formula & space group & system & theory & result & experiment \\
\hline
hexagonal cadmium telluride & P6_3mc, hexagonal & - & hybrid DFT (HSE06) & computed minimum direct band gap 1.636 eV & CdTe (P63mc): band gap = 1.47 eV (film, UV-Vis absorption) \\
Ba4SiGe3O12 & P1, triclinic & - & DFT (r2SCAN) & electron effective mass 0.46 m₀ & - \\
CoPt & Pmma, orthorhombic & - & DFT-PBEsol & atomic volume 13.0 Å³/atom & CoPt (P4/mmm): volume = 13.34 Å³/atom (diffraction) \\
stishovite (SiO2) & P42/mnm & (001) surface, 4.0 Å film & HSE06@PBE & valence band maximum below the vacuum level 8.32 eV & SiO2 (amorphous): ionisation energy = 9.4 eV \\